Computed values

[HSE06] tetragonal RbCo2Se2 (I4/mmm): highest spin magnetic moment among all atomic sites = 2.218 Bohr magnetons; vs experiment: ordered moment 0.59 μB (single crystal, for Co, SQUID-VSM magnetisation)